First-principles data

r2SCAN run on Mg3Zr4 (space group P63/m) finished: volume = 23 A^3/atom
r2SCAN run on Au5Ba2Ge2 (space group P4/mmm) finished: volume = 27 A^3/atom
r²SCAN+rVV10 run on C14H26N4 (space group P-1) finished: volume = 8 A^3/atom; vs expt.: volume 8.18 Å³/atom (150 K, diffraction)
r2SCAN run on KMoO6As (space group Pnma) finished: volume = 14 A^3/atom; vs expt.: volume 13.70 Å³/atom (293 K, diffraction)
r2SCAN run on Pt3AgP (space group C2/m) finished: volume = 17 A^3/atom
r2SCAN run on Ga5AgMg6 (space group Cmmm) finished: volume = 18 A^3/atom
r²SCAN+U run on NbTiCaSrO6 (space group F-43m) finished: volume = 12 A^3/atom
r2SCAN run on Au2Cu2ZrMg2Sc (space group P-4m2) finished: volume = 17 A^3/atom
r²SCAN+rVV10 run on Tl3LiBr4 (space group Pmn21) finished: volume = 35 A^3/atom
r²SCAN+U+rVV10 run on Cu2LiCs2Br6 (space group C2/m) finished: volume = 30 A^3/atom
r2SCAN run on NpK5O5 (space group C2) finished: volume = 20 A^3/atom
r²SCAN+rVV10 run on K2TlRuCl6 (space group P-1) finished: volume = 28 A^3/atom